| formula | symmetry | method | remark | V/N [A^3/atom] | measured |
|---|---|---|---|---|---|
| MgCdZnS3 | #36 | PBE+D3(BJ) | - | 22.6 | - |
| Be2TeSe | #115 | GFN1-xTB (tight binding) | - | 19.3 | - |
| Fe2CoNi | #47 | MEAM (force field) | doubtful: it relaxed to a cell whose proportions differ from the given one's by over 8% | 11.5 | - |
| AuCu3-type LuGa3 | - | r²SCAN | - | 18.1 | volume 18.11 Å³/atom (diffraction) |
| Si5Ge11 | #6 | SevenNet-l3i5 (machine-learned potential) | - | 22.7 | - |
| Mg2ZnIn | Imm2 | PET-MAD-S 1.6 (machine-learned potential) | - | 20.6 | - |
| Cu2SO4 | #70 | PET-OMat-S+D3(BJ) (machine-learned potential) | - | 12.6 | - |
| Si2GeC | #115 | GFN1-xTB (tight binding) | - | 16.3 | - |